We ran HSE06@PBE on cubic KF in Fm$\bar{3}$m (under uniaxial strain of +0.5% in the [111] direction) and found that its calculated bandgap energy is 8.40 eV. Experiment gives unstrained KF (rocksalt, Fm-3m) a band gap of 10.7 eV.

When orthorhombic Ga$_{4}$Mo in Immm is calculated with GGA-PBE, the V/N is 17.8 Å^3/atom.

We ran PET-OMat-S (machine-learned potential) on Sc2InN3 in C2/m and found that its V/N is 12.0 Å^3/atom.

When MoAg in Cmmm (-0.8% biaxial strain in the (001) plane) is calculated with GGA-PBEsol, the average DOS within approximately ±0.2 eV of the Fermi level is 0.638 states/eV per atom, the Fermi velocity averaged over the Fermi surface is 5.974 10⁵ m/s, the E$_{strain}$ is 2.768 meV/atom and the average in-plane normal stress (+ tensile, − compressive) is -3.494 GPa.

We ran r2SCAN meta-GGA on monoclinic CuAgZr$_{4}$ in C2/m (+2.25% equibiaxial strain in (010)) and found that its distance from copper to the furthest atom in its first coordination sphere is 3.337 angstrom and its relative change in the (010) interplanar spacing is -1.936 %.

When monoclinic VPb$_{2}$NdO$_{6}$ in C2/c is calculated with PBE+U, the formation energy from the elements is -2.33 eV/atom.

When P in Cmce (at 2 GPa) is calculated with PBE+D3(BJ), the cell parameter a is 3.345 angstrom, the cell length b is 9.980 angstrom, the ρ is 3.127 g/cm3, the mean NN distance is 2.232 angstrom, the shortest bond length from P to its first coordination sphere is 2.232 angstrom and the distance from phosphorus to the furthest atom in its first coordination sphere is 2.248 angstrom. As measured, P (A17 orthorhombic, Cmce) has a = 3.314, b = 10.48, c = 4.375 Å (300 K, high-pressure powder XRD, on the paper's own axes). As measured, P (A17, Cmce) at ambient pressure has a density of 2.69 g/cm³ (293 K).

When tetragonal Ti$_{2}$LaNaO$_{6}$ in I$\bar{4}$2m is calculated with SevenNet-0 (machine-learned potential), the V/N is 11.8 Å^3/atom.

When H3Cu2O3Cl in R-3m is calculated with r2SCAN meta-GGA, the formation energy from the elements is -0.87 eV/atom. As measured, Cu4Cl2(OH)6 (atacamite, Pnma) has a formation enthalpy of -396.2 kcal/mol.

When rhombohedral FeMn$_{3}$Si$_{4}$ in R3 is calculated with revPBE, the average DOS within approximately ±0.2 eV of the Fermi level is 0.701 states/eV per atom, the spin polarisation of the electronic states near the Fermi level is -53.10 % and the largest on-site spin moment is 0.859 μ_B.

When a 2D slab of Ge$_{2}$MoCrTe$_{6}$ (+1% in-plane uniaxial strain perpendicular to the shortest lattice vector) is calculated with rVV10, the largest on-site spin moment is 3.148 μ_B.

We ran GGA-PBEsol on AgZn2GaO4 in P2/m (+1.2% uniaxial strain along [001]) and found that its V/N is 11.3 Å^3/atom.

When trigonal TaNa$_{3}$Sb$_{2}$O$_{9}$ in P$\bar{3}$m1 is calculated with MACE-MPA-0+D3(BJ) (machine-learned potential), the formation energy from the elements is -2.13 eV/atom.

We ran GGA-PBE on a 2D slab of ZrHf$_{2}$S$_{6}$ (biaxial in-plane strain ε = -2%) and found that its valence band maximum below the vacuum level is 6.16 eV.

We ran GGA-PBEsol on rhombohedral SnPbLa$_{2}$O$_{6}$ in R$\bar{3}$ (in the La$_{2}$PbTiO$_{6}$ lattice) and found that its minimum optical phonon frequency ω$_{min}$ at the Γ point (imaginary modes negative) is 66.10 cm^-1, its one-third of the trace of the high-frequency dielectric tensor is 5.347, its orientationally averaged refractive index in the long-wavelength limit is 2.312 and its linear birefringence (e-ray index minus o-ray index) is -0.189.

When monoclinic BaSb$_{2}$ in P2$_{1}$/m ([010] axis strained by +3%, remaining dimensions unchanged) is calculated with PET-MAD-S 1.6 (machine-learned potential), the E$_{strain}$ is 5.284 meV/atom and the σ$_{uniaxial}$ (tensile > 0) is 1.534 GPa.

We ran GW (G0W0 from LDA) on orthorhombic SnHfO$_{4}$ in Cmmm ([010], [001] shear strain component = +4.5%) and found that its calculated direct band gap is 4.228 eV.

We ran GGA-PBEsol on hollandite Ru$_{4}$KO$_{8}$ (under uniaxial strain of -0.5% in the [001] direction) and found that its average DOS within approximately ±0.4 eV of the Fermi level is 0.716 states/eV per atom.

We ran GGA-PBEsol on tetragonal CuLaOSe in P4/nmm (under biaxial strain of -2.4% in the (001) plane, other dimensions fixed) and found that its calculated direct band gap is 1.420 eV. Experiment gives unstrained CuLaOSe (ZrCuSiAs type, P4/nmm) a band gap of 2.8 eV.

We ran optB88-vdW on hexagonal SnNbS$_{4}$ in P$\bar{6}$m2 and found that its minimum optical phonon frequency ω$_{min}$ at the Γ point (imaginary modes negative) is -58.60 cm^-1.

We ran PET-MAD-S 1.6 (machine-learned potential) on cubic SnMg$_{4}$N$_{4}$ in P$\bar{4}$3m (remark: without LO-TO splitting) and found that its highest optical phonon frequency at Γ is 627 cm^-1.

When AlN is calculated with PBE+D3, the elastic stiffness c33 is 361.6 GPa and the elastic stiffness c44 is 113.3 GPa. In the lab, AlN (P63mc) shows a C33 of 389 GPa (wurtzite, 298 K) and a C44 of 125 GPa.

We ran GW (G0W0 from PBE) on monoclinic ordered K$_{0.5}$Li$_{0.5}$HO in C2 and found that its calculated bandgap energy is 5.70 eV.

When tetragonal ZrCaO$_{3}$ in P4mm (in the PbZrO$_{3}$ lattice) is calculated with SevenNet-0 (machine-learned potential) (remark: without LO-TO splitting), the highest optical phonon frequency at Γ is 567 cm^-1.

We ran GGA-PBE on monoclinic In$_{3}$Mg$_{3}$Si$_{2}$ in Pm and found that its cell parameter a is 6.757 angstrom, its cell length b is 4.252 angstrom, its c-axis lattice parameter is 6.760 angstrom, its ρ is 4.267 g/cm3, its mean NN distance is 2.780 angstrom and its β angle of the conventional unit cell is 108.4 deg.

We ran GGA-PBE on hexagonal NiNdAs in P6$_{3}$/mmc and found that its formation energy from the elements is -1.03 eV/atom.

We ran GGA-PBE on rhombohedral Co$_{3}$Fe$_{3}$S$_{8}$ in R$\bar{3}$m (+3% equibiaxial strain in (0001)) (remark: doubtful) and found that its V/N is 15.0 Å^3/atom.

When Ti2TaRu3 in P4/mmm is calculated with PET-OMAD-S (machine-learned potential), the bulk modulus B$_{0}$ is 219 GPa.

When orthorhombic PdTiSi$_{2}$ in Pmc2$_{1}$ (+1% equibiaxial strain in (100)) is calculated with GGA-PBEsol, the cell parameter a is 3.682 angstrom, the cell length b is 4.814 angstrom, the c-axis lattice parameter is 6.607 angstrom, the ρ is 5.969 g/cm3, the mean NN distance is 2.455 angstrom and the shortest bond length from Pd to its first coordination sphere is 2.446 angstrom.

We ran GGA-PBEsol on orthorhombic PbSnSi$_{2}$O$_{8}$ in Pmmm (in the SnGeSi$_{2}$O$_{8}$ lattice) and found that its calculated direct band gap is 2.002 eV.

We ran GGA-PBEsol on rutile-type ZrO$_{2}$ and found that its ρ is 5.399 g/cm3, its mean NN distance is 2.093 angstrom, its cell parameter a is 4.842 angstrom, its c-axis lattice parameter is 3.233 angstrom and its average nearest-neighbor distance at the 6-coordinate Zr site is 2.094 angstrom. When ZrO2 (phase not stated) is measured, the density is 6.1 g/cm³ (structural zirconia ceramic).

When trigonal Sn$_{4}$V$_{4}$Co$_{3}$ in P3m1 is calculated with GGA-PBEsol (remark: doubtful), the magnetization M is 0.16 μB per atom.